{"compound": "Mn3Al2B2", "space_group": "Cmmm", "system": "FM state", "method": "vdW-DF-cx", "total magnetic moment per atom [μB per atom]": 0.15}
{"compound": "LiAuH2S2", "space_group": "Pm", "method": "GGA-PBEsol", "remark": "doubtful", "length of lattice vector b [Å]": 4.277}
{"compound": "CsRbSrH4", "space_group": "Cmcm", "method": "AM05", "remark": "without LO-TO splitting", "ω_max(Γ) [cm^-1]": 1237}
{"compound": "ZrIr", "space_group": "P4/mmm", "method": "SCAN", "V/N [Å³ per atom]": 17.3, "measured": "ZrIr (Pm-3m): volume 18.26 Å³/atom (diffraction)"}
{"compound": "MgAgCl3", "space_group": "R-3", "method": "GGA-PBEsol", "V/N [Å³ per atom]": 21.5}
{"compound": "α-Ga2O3", "space_group": "R-3c", "system": "+1.2% biaxial strain in the (10-10) plane", "method": "HSE06+BSE", "RI at 589 nm (incl. excitons)": 2.020, "measured": "Ga2O3 (R-3c): refractive index 2.01 (film, 269 nm, at 633 nm, spectroscopic ellipsometry)"}
{"compound": "Ti3Pt2NiSi3", "space_group": "P3m1", "system": "ε_[11-20] = -2%, uniaxial", "method": "r²SCAN", "hole eff. mass (directional harmonic avg.) [mₑ]": 1.065, "elastic strain energy [meV per atom]": 4.466, "uniaxial tensile stress (negative in compression) [GPa]": -4.279}
{"compound": "Cu3AuZn", "space_group": "C2/c", "method": "BEEF-vdW", "density of states within about 0.2 eV of the Fermi energy [states/eV per atom]": 0.277}
{"compound": "Fe10Ga5Sn", "space_group": "Immm", "method": "GGA-PBEsol", "density of states within about 0.4 eV of the Fermi energy [states/eV per atom]": 0.906, "electron spin polarization in an energy window around E_F [%]": -52.26, "largest local spin magnetic moment μ_spin [μB]": 2.140}
{"compound": "Sc4Ir2Tl", "space_group": "R-3m", "method": "N12", "density of states within about 0.2 eV of the Fermi energy [states/eV per atom]": 0.621}
{"compound": "coffinite (USiO4)", "method": "r²SCAN", "computed band gap [eV]": 0.48}
{"compound": "Fr5BrClI3", "space_group": "P-1", "system": "P1 order with 42% unlike pairs", "method": "HSE", "remark": "doubtful: it includes the strain energy of another functional's geometry", "total energy minus that of the Cm configuration in which 37% of pairs are unlike [meV per atom]": 0.614}
{"compound": "MoIr", "space_group": "Pnma", "system": "ε_[001] = -3%, uniaxial", "method": "r²SCAN", "maximum first-shell bond length around iridium [Å]": 2.810, "strain averaged over the two transverse directions [%]": 0.886}
{"compound": "chalcopyrite ZnSnAs2", "space_group": "I-42d", "method": "GGA-PBEsol", "V/N [Å³ per atom]": 25.1, "measured": "volume 25.04 Å³/atom (diffraction)"}
{"compound": "W3MoO12", "space_group": "I4mm", "method": "evGW0@r2SCAN", "optical absorption threshold at 10 per micron [eV]": 2.396, "optical reflectivity at a wavelength of 589 nm [%]": 22.79, "index of refraction n for 589 nm light": 2.827, "index of refraction n for 193 nm light": 1.184, "extinction coefficient at 193 nm": 1.411}
{"compound": "Na4BaAs2", "space_group": "R-3m", "method": "GGA-PBEsol", "formation energy [eV per atom]": -0.58}